First-principles data

formula  symmetry  system  functional  remark  result  measured
Ir2CoAl4  R-3m  neutral Al vacancy (11-fold site), 28-atom cell  PBEsol+DMFT  -  highest long-lived on-site d-electron moment in the paramagnetic (PM) phase 0.431 Bohr magnetons; largest instantaneous d-electron local moment 1.425 Bohr magnetons  -
Co₃Pd  I4/mmm, no. 139  -  r²SCAN  -  DOS near E_F (about ±0.2 eV) 0.679 states/eV per atom; average v_F 4.227 10⁵ m/s; spin polarization around the Fermi energy -62.74 %; maximum atom-resolved spin moment 2.084 Bohr magnetons  -
MgIr₄  -  slab model of the (110) surface, film thickness ~13 Å, {210}-oriented with respect to the parent cubic axes, Ru in place of the outermost Ir  HSE  -  DOS near E_F (about ±0.2 eV) 0.668 states/eV per atom  -
TaWS₂Te₂  P3m1, no. 156  -  optB88-vdW  doubtful: the average over energy may be far from the value at the Fermi level itself, and can even change the other way  DOS near E_F (about ±0.4 eV) 0.491 states/eV per atom  -
Pt₃CuAl₆  P3m1, no. 156  -  PET-OMAD-S (machine-learned potential)  -  lowest zone-centre optic mode frequency (negative when imaginary) 64.27 cm-1  -
LiNi₂Cu₉  P3̄m1, no. 164  -  GGA-PBEsol  -  DOS near E_F (about ±0.4 eV) 0.443 states/eV per atom; Voigt–Reuss–Hill shear modulus 55.90 GPa; modulus of elasticity (Hill average) 150.0 GPa; highest Γ-point phonon frequency of the simulation cell 443.1 cm-1; mixing enthalpy with respect to Pm3̄m LiCu₃ and Pm3̄m NiCu₃ -18.57 meV atom⁻¹; polycrystalline Poisson's ratio ν (Hill average) 0.341  -
Ca₃PtPd₂Ni₆  C2/m, no. 12  Co_{Ni} defect, 1/18 substitution  r²SCAN  -  energy of substitution 0.36 eV  -
Rh₈In  I4/mmm, no. 139  (110) slab, film thickness 11.5 Å  PET-OMat-S (machine-learned potential)  -  surface energy σ 2.36 J m-2  -
Ba4PdCuZn2  P-6m2  -  HSE  -  DOS near E_F (about ±0.4 eV) 0.718 states/eV per atom  -
YScAuAg  F4̄3m, no. 216  (110) slab, film thickness 7.4 Å  r²SCAN  -  average nearest-neighbor distance ⟨d_NN⟩ 2.915 angstrom; film thickness (nucleus to nucleus) 5.126 angstrom; shortest interatomic distance 2.810 angstrom  -
Co₂Al₅  P6₃/mmc, no. 194  Ni_{Co} defect (6-fold site), 1/8 substitution  DFT-LDA  doubtful: it includes the strain energy of another functional's geometry  energy of substitution 0.12 eV  -
BaIn₂Ir₄Sn₄  I4̄2m, no. 121  (001) slab, film thickness 9.6 Å  r²SCAN+D3(BJ)  -  workfunction 4.47 eV  -
Pt₅S₄  P2₁/c, no. 14  -  PET-MAD-S 1.6 (machine-learned potential)  -  Debye temperature from elastic wave velocities 302.0 K  -
Ba₂CaRuO₆  I4/m, no. 87  S_{O} defect (site 2 of 2), 1/18 substitution  SOGGA  not the ground state  DOS near E_F (about ±0.4 eV) 0.474 states/eV per atom; spin polarization around the Fermi energy 38.42 %; net magnetic moment of the simulation cell (spin only) 4.509 Bohr magnetons; maximum atom-resolved spin moment 1.257 Bohr magnetons  -
Sn₃Sb₄  P4̄3m, no. 215  neutral V_{Sn} defect, supercell of 28 atoms  GGA-PBEsol  doubtful: the moment doesn't fit the electron count, so bands are partly filled on this k-mesh  net magnetic moment of the simulation cell (spin only) 0.597 Bohr magnetons; maximum atom-resolved spin moment 0.049 Bohr magnetons  -
CaSnN2  R-3m  (11-20) surface, 13.2 Å film  r²SCAN  -  calculated energy gap 0.78 eV  bulk CaSnN2 (R-3m): band gap 2.3 eV (UV-vis diffuse reflectance)
LaBS₃  P2₁/m, no. 11  (100) slab, film thickness 20.1 Å  HISS  -  calculated energy gap 2.91 eV  bulk LaBS3 (Pna21): band gap 3.18 eV
SrY₂O₄  Cmcm, no. 63  -  DFT-LDA  -  average electron effective mass 0.69 mₑ  -
Sr₂PdCuAs₂  P6̄m2, no. 187  neutral Cu_{Pd} defect, supercell of 24 atoms  WC  -  DOS near E_F (about ±0.4 eV) 0.200 states/eV per atom  -
Ga₄SeSTe₄  Cm, no. 8  -  GLLB-SC  -  calculated energy gap 2.30 eV  -
LaAgGa2Al  I-4m2  (100) surface, 4.3 Å film  r²SCAN  -  average nearest-neighbor distance ⟨d_NN⟩ 2.677 angstrom; film thickness (nucleus to nucleus) 2.653 angstrom; shortest interatomic distance 2.520 angstrom  -
WAu₄  I4/m, no. 87  -  r²SCAN  -  heat of formation 0.45 eV per atom  -
Zn₃STe₂  C222, no. 21  neutral Te_{Zn} defect (next to 2 S and 2 Te), supercell of 24 atoms  AM05  -  calculated largest E_g near the Fermi energy 0.318 eV; calculated E_LUMO − E_HOMO 0.318 eV  -
TaPt₂Se₅Te  Cm, no. 8  Sb_{Te} defect, 1/6 substitution  r²SCAN+D3(BJ)  -  lattice parameter a 13.56 angstrom; lattice constant b 3.615 angstrom; c 8.569 angstrom; mean dopant–neighbour distance over the 3 closest atoms 2.800 angstrom; lattice volume change on a per-atom basis 0.191 %  -